{"compound": "CoNi2Cu3", "space_group": "Pmmm", "method": "LDA", "magnetization M [μ_B/atom]": 0.43}
{"compound": "BST50", "space_group": "Pm, #6", "method": "GW (G₀W₀@PBE)", "calculated minimum direct band gap [eV]": 4.175, "observed": "BaSrTi2O6 (alloy, Pm-3m): smallest direct gap = 3.96 eV (film, optical transmittance)"}